Simulation summary

formula; space group; system; method; remark; result; observed
Sr2ZrTiO6; Amm2; started as Amm2; MACE-MPA-0 (machine-learned potential); -; lowest optical phonon at the zone centre (negative if imaginary) 62.37 cm⁻¹; -
Ta2V3Si; P63/mmc; -; MS2; doubtful: it includes the strain energy of another functional's geometry; formation energy -0.31 eV per atom; -
ZrNbCrN3; Imm2; on the lattice of TaNbCrN3; PBEsol; -; "mean distance to the nearest neighbour 2.097 Å; mean distance from the Zr site to its 6 nearest neighbours 2.187 Å"; -
InAlAsSb; Pmm2, orthorhombic; +1% biaxial strain in the (001) plane; PBE; -; "energy relative to the unstrained cell 1.171 meV/atom; mean in-plane stress, positive in tension 0.729 GPa"; -
TiIrO4; Pmmm, orthorhombic; +2% uniaxial strain along [010]; PBE; -; "density of states within about 0.4 eV of the Fermi level 0.292 states/eV per atom; energy relative to the unstrained cell 5.265 meV/atom; uniaxial stress, positive in tension 7.841 GPa"; -
Mg2HgS2Se; Cm, monoclinic; on the lattice of Cd2HgS2Se; HSE06@PBE; -; theoretical smallest direct gap 2.442 eV; -
L12 YIn3; -; -; PBE; -; volume 25.2 Å³ per atom; volume 24.33 Å³/atom (diffraction)
ScInN2; Pmmn, orthorhombic; -; PBE; -; formation energy -0.77 eV per atom; -
AsAlNSb; R3m, rhombohedral; -; PBEsol; -; density of states within about 0.2 eV of the Fermi level 0.079 states/eV per atom; -
InAl2AsSb2; Cm, monoclinic; -; PBEsol; -; theoretical band gap 0.54 eV; -
YSb3Te6; -; atomically thin sheet; BLYP; doubtful: it includes the strain energy of another functional's geometry; formation energy -0.40 eV per atom; -
La2Pt2O7; Fd-3m, cubic; -; HSE06@PBE; -; theoretical band gap 2.46 eV; -